{"formula": "RaMnTeO6", "sg": "P312", "case": "under an applied pressure of 6 GPa", "xc": "HSE06+BSE", "binding energy E_b of the lowest-energy direct exciton [eV]": 1.943}
{"formula": "C2H18CdN2O12S2", "sg": "P-1", "case": "(001) in-plane biaxial strain of +1.6%, no out-of-plane cell relaxation", "xc": "rVV10", "theoretical energy band gap [eV]": 4.24}
{"formula": "InGe2Te3", "sg": "Immm", "xc": "PBEsol", "N(E) within ~0.2 eV of E_F [states/eV per atom]": 0.357, "G_VRH [GPa]": 27.69, "isotropic Young's modulus in the Voigt–Reuss–Hill (VRH) scheme [GPa]": 70.30, "Poisson's ratio (Hill)": 0.269, "longitudinal sound speed in the polycrystalline material [km s⁻¹]": 3.641, "polycrystalline shear wave velocity [km s⁻¹]": 2.046}
{"formula": "Pd8Pb2Bi", "sg": "C2/m", "xc": "PBEsol", "atomic volume [Å³/atom]": 17.1}
{"formula": "monoclinic gallium(III) sulfide", "sg": "Cc", "xc": "HSE06", "theoretical energy band gap [eV]": 2.98, "measured": "band gap = 3.05 eV (monoclinic, single crystal, 300 K, thermoreflectance)"}
{"formula": "Pb3Sn3S4Se2", "sg": "P3m1", "case": "-3% uniaxial strain along [11-20]", "xc": "r2SCAN", "remark": "doubtful: the cells may differ in a second way, such as a distortion that only some of them made, so their differences needn't come from the stated change", "a [Å]": 4.263, "lattice constant c [Å]": 20.97, "density [g/cm^3]": 6.557, "avg. NN distance r_NN [Å]": 2.820, "shortest bond length from Pb to its first coordination sphere [Å]": 2.840, "maximum distance from Pb to its first-shell neighbors [Å]": 3.149}
{"formula": "Sc2BiSbO8", "sg": "Cmmm", "xc": "PBEsol", "atomic volume [Å³/atom]": 12.4}
{"formula": "ordered Ta0.125Nb0.875", "sg": "I4/mmm", "xc": "PET-MAD-S 1.6 (machine-learned potential)", "lowest zone-center optical phonon frequency (negative if imaginary) [cm^-1]": 85.81}
{"formula": "HfV2WO10", "sg": "P4", "case": "under an applied pressure of 10 GPa", "xc": "PBEsol", "photon energy at which the absorption coefficient reaches 10 μm⁻¹ [eV]": 3.065, "refractive index n (λ = 589 nm)": 2.951, "k (589 nm)": 0.211, "refractive index n (λ = 193 nm)": 1.995}
{"formula": "Nb2MoWO10", "sg": "P-4m2", "xc": "r2SCAN", "a [Å]": 7.016, "lattice constant c [Å]": 4.007, "density [g/cm^3]": 5.266, "avg. NN distance r_NN [Å]": 1.805}
{"formula": "Nb2WAl", "sg": "P4/mmm", "xc": "optPBE-vdW", "lowest zone-center optical phonon frequency (negative if imaginary) [cm^-1]": 145.6}
{"formula": "MgAt2", "sg": "P-3m1", "xc": "HSE06+BSE", "refractive index at λ = 589 nm from the Bethe–Salpeter equation": 2.571}